orthorhombic Si₂CN₄ in Aea2, under biaxial strain of +2.4% in the (001) plane by DFT-PBEsol (remark: doubtful) => E_strain 18.47 meV per atom
TiS2 in P63/mmc, at 4 GPa by GFN1-xTB (tight binding) => volume per atom 16 Å³/atom [expt.: TiS2 (C2/m) at ambient pressure: volume 39.12 Å³/atom (diffraction)]
InGaO3 in P63/mmc, +0.8% biaxial strain in the (0001) plane by DFT (LDA) => volume per atom 11 Å³/atom [expt.: unstrained InGaO3 (P63/mmc): volume 11.42 Å³/atom (diffraction)]
tetragonal Pb₂HfZrO₆ in P4mm by DFT-PBEsol => volume per atom 14 Å³/atom
trigonal ordered Al₀.₂₅Ga₀.₇₅N in P3m1, -0.75% uniaxial strain parallel to [11-20] by DFT-PBEsol => effective mass of electrons 0.20 mₑ
wurtzite ZnS in P63mc by DFT-PBEsol => volume per atom 19 Å³/atom [expt.: volume 19.81 Å³/atom (diffraction)]
MnFeNi6 in P4/mmm, -3.6% biaxial strain in the (001) plane by DFT-PBEsol => lattice parameter a 3.373 Å, cell parameter along the c axis 7.276 Å, ρ 9.287 g/cm^3, mean distance to the closest neighbouring atom 2.385 Å, minimum distance from Mn to its nearest neighbors 2.385 Å, longest center-to-vertex distance in the Mn coordination polyhedron 2.498 Å
monoclinic TiSiO₄ in P2 by rigid-ion Morse (force field) => volume per atom 16 Å³/atom
tetragonal ordered Cd₀.₂Zn₀.₈Te in I-4m2, under biaxial strain of +0.5% in the (001) plane by DFT (LDA) => volume per atom 29 Å³/atom
trigonal ordered Si₀.₂₅Ge₀.₇₅ in P3m1 by SevenNet-l3i5 (machine-learned potential) => ΔHf 0.0 eV/atom
tetragonal InGa₂Al₅N₈ in P-42m, under biaxial strain of -1% in the (001) plane by DFT-PBE (remark: doubtful) => harmonic average of the effective mass of holes over crystal directions 0.561 mₑ
SnSi3O8 in C2/m, +2% uniaxial strain along [010], other dimensions held by DFT (LDA) (remark: doubtful: it includes the strain energy of another functional's geometry) => E_strain 17.91 meV per atom
hexagonal Li₂MgPb in P6₃/mmc, (10-10) in-plane biaxial strain of +2.4%, no out-of-plane cell relaxation by SevenNet-0 (machine-learned potential) => E_strain 4.319 meV per atom, ⟨σ∥⟩ (tension positive) 1.193 GPa
trigonal Fe₃CoPtNi in P3m1 by EAM (force field) => volume per atom 11 Å³/atom
Si2GeSn in Pmm2 by PBE0 (remark: doubtful: the step to a band edge, which was taken from another method's bands, may not hold here) => calculated direct band gap 1.560 eV
tetragonal CsLaHf₂O₆ in P4/mmm by DFT-PBE => ρ 8.315 g/cm^3, mean distance to the closest neighbouring atom 2.241 Å, lattice parameter a 4.168 Å, cell parameter along the c axis 8.334 Å, average La-site bond length (12 nearest neighbors) 2.807 Å